Calculated properties

compound & symmetry & system & method & remark & result & experiment \\
\hline
B3SbAs2 & Imm2 & - & r²SCAN & - & theoretical direct band gap 1.569 eV & - \\
ZrNbCrN3 & Imm2 & -1.5% biaxial strain in the (001) plane & GGA-PBEsol & - & atomic volume 10 Å³/atom & - \\
hexagonal close-packed Ru & - & - & GGA-PBEsol & - & lattice parameter along the a axis 2.690 Å; unit-cell parameter c 4.250 Å; volumetric mass density 12.60 g cm⁻³; average distance from each atom to its closest neighbor 2.632 Å; shortest Ru nearest-neighbor distance 2.632 Å & a = 2.71, c = 4.28 Å (hexagonal), density = 12.1 g/cm³ (hcp) \\
Hf$_3$Si$_3$N$_8$ & Imm2, #44 & - & MACE-MPA-0 (machine-learned potential) & without LO-TO splitting & highest Γ-point phonon frequency 868 cm-1 & - \\
AlGa$_2$SbAs$_2$ & P3m1, #156 & - & SCAN & - & theoretical energy gap 0.0 eV & - \\
GaIn$_6$Sb$_2$As$_5$ & R3m, #160 & - & PET-MAD-S 1.6 (machine-learned potential) & - & enthalpy of formation -0.3 eV per atom & - \\
LiSbTe$_2$ & R-3m, #166 & - & PW91 & doubtful: it includes the strain energy of another functional's geometry & enthalpy of formation -0.4 eV per atom & - \\
GaAl$_2$InSe$_6$ & - & 2D sheet, biaxial in-plane strain ε = +2.4% & PBE+D3(BJ) & doubtful & E$_{vac}$ − E$_{CBM}$ 5.3 eV & - \\
Ni$_2$Pt$_4$Ge$_3$ & Amm2, #38 & uniaxially strained by +1% along [001], zero transverse strain & GGA-PBEsol & doubtful & DOS within ~0.2 eV of E$_F$ 0.277 states/eV per atom & - \\
Ag$_3$SCl & R3, #146 & - & GGA-PBEsol & doubtful & mean high-frequency relative permittivity 7.907; polarization-averaged long-wavelength refractive index 2.812 & - \\
ZrGeSi$_2$O$_8$ & C2, #5 & -1.5% equibiaxial strain in (100) & PW91 & - & theoretical energy gap 4.4 eV & - \\
TaTiC$_2$ & C2/m, #12 & - & r²SCAN & - & lattice parameter along the a axis 10.33 Å; lattice parameter b 3.118 Å; unit-cell parameter c 5.392 Å; volumetric mass density 9.819 g cm⁻³; average distance from each atom to its closest neighbor 2.174 Å; β (conventional cell) 100.1 deg & - \\
Ni$_2$LaSi & R-3m, #166 & - & SCAN & doubtful: it includes the strain energy of another functional's geometry & enthalpy of formation -0.7 eV per atom & - \\
IrTiO$_4$ & I-4m2, #119 & - & GGA-PBE & - & lattice parameter along the a axis 3.862 Å; unit-cell parameter c 9.849 Å; volumetric mass density 6.875 g cm⁻³; average distance from each atom to its closest neighbor 1.978 Å; minimum first-shell distance around Ir 1.981 Å; longest Ir bond length in the first coordination shell 2.049 Å & - \\
MnAs & P6$_3$/mmc, #194 & - & GGA-PBEsol & - & atomic volume 15 Å³/atom & MnAs (Pnma): volume = 16.73 Å³/atom (diffraction) \\
HfAl & P4/mmm & - & vdW-DF-cx & - & DOS within ~0.2 eV of E$_F$ 0.712 states/eV per atom; mean carrier speed at the Fermi energy 5.231 10⁵ m/s & - \\
FeOCl & P2/c, #13 & - & LDA & - & highest spin magnetic moment among all atomic sites 3.778 μB & - \\
SiC & P6$_3$/mmc, #194 & - & GGA-PBE & - & enthalpy of formation 0.5 eV per atom & SiC (phase not stated): formation enthalpy = -65.3 kJ/mol, or -0.338 eV/atom (298 K) \\
Ga4Te2SeS & P3m1 & -2.4% biaxial strain in the (0001) plane & PET-MAD-S 1.6+D3(BJ) (machine-learned potential) & without LO-TO splitting & highest Γ-point phonon frequency 321 cm-1 & - \\
Cd2AsBr & P3m1 & - & SevenNet-0 (machine-learned potential) & - & C44 1.88 GPa & - \\
MoSeS & P-3m1, #164 & +3.6% equibiaxial strain in (0001), other strain components zero & LDA & - & theoretical energy gap 0.4 eV & MoSeS (P3m1): optical gap = 1.78 eV (film, 1 layer, 0 K, photoluminescence of the neutral exciton) \\
calcite-type InBO$_3$ & - & - & GGA-PBEsol & - & volumetric mass density 5.508 g cm⁻³; average distance from each atom to its closest neighbor 1.539 Å; lattice parameter along the a axis 4.847 Å; unit-cell parameter c 15.44 Å; ⟨d$_{NN}$⟩ (In site, 6-fold coordination) 2.168 Å & a = 4.78, c = 15.49 Å (G0_1 (calcite type)) \\
ReMo$_2$TaS$_8$ & Pmm2, #25 & -1% equibiaxial strain in (010) & r2SCAN+D3(BJ) & - & lattice parameter along the a axis 3.204 Å; lattice parameter b 11.98 Å; unit-cell parameter c 5.503 Å; volumetric mass density 6.412 g cm⁻³; average distance from each atom to its closest neighbor 2.395 Å; minimum first-shell distance around S 2.375 Å & - \\
Sc$_2$CuInO$_4$ & P-6m2, #187 & - & MACE-MPA-0 (machine-learned potential) & - & atomic volume 14 Å³/atom & - \\
Ga2Al2SbPAs2 & Aem2 & - & PET-OMat-S (machine-learned potential) & - & atomic volume 24 Å³/atom & - \\
V$_4$CaCs$_2$O$_{12}$ & P4/mmm, #123 & - & SevenNet-0 (machine-learned potential) & - & incompressibility 44 GPa & - \\
chalcopyrite MgSiAs2 & I-42d & - & HSE06@PBE & - & theoretical energy gap 1.8 eV & band gap = 1.83 eV \\
ZnS & P3m1, #156 & uniaxially strained by -3.6% along [0001], zero transverse strain & GGA-PBEsol & - & directional harmonic mean hole mass ⟨1/m$_h$*⟩⁻¹ 0.380 mₑ; E$_{strained}$ − E$_{unstrained}$ 12.49 meV per atom; applied uniaxial stress (σ > 0 for tension) -5.555 GPa & unstrained ZnS (wurtzite, P63mc): hole mass = 0.6 m_e \\
AgIr$_3$ & Cmmm, #65 & - & GGA-PBE & - & DOS within ~0.2 eV of E$_F$ 1.540 states/eV per atom; mean carrier speed at the Fermi energy 3.227 10⁵ m/s & - \\
AuBiF4 & Cmmm & - & r2SCAN+D3(BJ) & - & lattice parameter along the a axis 7.334 Å; lattice parameter b 8.081 Å; unit-cell parameter c 3.776 Å; volumetric mass density 7.152 g cm⁻³; average distance from each atom to its closest neighbor 2.284 Å & - \\
NbO$_{6}$Rb$_{2}$Ta & Fm$\bar{3}$m & - & GGA-PBEsol & - & polycrystalline Poisson's ratio ν (Hill average) 0.230; polycrystalline longitudinal elastic wave velocity v$_l$ 7.276 km s⁻¹; v$_t$ (polycrystal) 4.308 km s⁻¹; θ$_D$ from the mean sound velocity 603.2 K & - \\
SnZn & I-4m2, #119 & - & optB88-vdW & - & atomic volume 23 Å³/atom & - \\